Simulation summary

PBE0@PBE predicts that Hf3ZrO8 in P-4m2 (+1.5% biaxial strain in the (100) plane, other dimensions held) has a calculated smallest direct gap of 7.077 eV.
PBE predicts that LuGaGe in Imma has a volume of 19.8 Å³ per atom.
PBEsol gives a sheet of As4P3Br3 (+1.2% uniaxial strain along a shortest lattice vector) (remark: doubtful) an electron affinity of 4.67 eV.
optB86b-vdW predicts that BrNNaTi in R3m, No. 160 ((0001) plane strained biaxially by +1.5%) has a volume of 16.4 Å³ per atom.
WC gives Bi2GaInO6 in P-6m2, No. 187 (at 6 GPa) a calculated smallest direct gap of 1.896 eV.
PET-OMAD-S+D3(BJ) (machine-learned potential) gives lanthanum tantalate in Cmc2_1, No. 36 ((001) plane strained biaxially by +3.6%) a volume of 14.4 Å³ per atom. Measurements on unstrained LaTaO4 (Cmc21) find a volume of 13.63 Å³/atom (diffraction).
MS2 predicts that NbW3C2N2 in Pmm2 (+2% biaxial strain in the (001) plane) has a density of states within about 0.2 eV of the Fermi level of 0.245 states/eV per atom.
PET-OMat-S (machine-learned potential) gives ordered Ge0.125Si0.875C in P3m1, No. 156 a bulk modulus of 205 GPa.
LDA gives AlInPSb in Pmm2, No. 25 ([001] axis strained uniaxially by -1%) an energy relative to the unstrained cell of 0.476 meV/atom and a uniaxial stress, positive in tension of -0.571 GPa.
LAK predicts that Ag3Au3Sn2 in R3m, No. 160 has a density of states within about 0.2 eV of the Fermi level of 0.227 states/eV per atom.
PBEsol predicts that Pd2TeSe3 in P21 (-0.5% uniaxial strain along [001]) has a volume of 20.4 Å³ per atom.
CHGNet 0.3.0 (machine-learned potential) predicts that HfN6Ta3Ti2 in Pmm2, No. 25 ([001] axis strained uniaxially by -1.5%) has a volume of 10.5 Å³ per atom.
MACE-MPA-0 (machine-learned potential) gives cadmium gallate in R3m, No. 160 (applied [1-100]–[0001] shear of +3%) an energy relative to the unstrained cell of 0.879 meV/atom and a shear stress of 0.756 GPa.
BLYP predicts that Sr2TiNbO6 in I4/m has an energy of formation of -3.14 eV per atom.
PBEsol predicts that A-type lanthanum oxide ([1-100] axis strained uniaxially by -1.5%) has a lattice constant a of 3.870 Å, a lattice constant c of 6.062 Å, a density of 6.801 g/cm³, a mean distance to the nearest neighbour of 2.401 Å, a shortest distance from O to its first shell of neighbours of 2.342 Å and a longest distance from O to its first shell of neighbours of 2.724 Å. As measured, unstrained La2O3 (hexagonal, P-3m1) has a = 3.937, c = 6.13 Å and a density of 6.57 g/cm³ (theoretical density).
MACE-MPA-0 (machine-learned potential) gives AlCCrMo in P6_3mc, No. 186 a lowest optical phonon at the zone centre (negative if imaginary) of 75.36 cm⁻¹.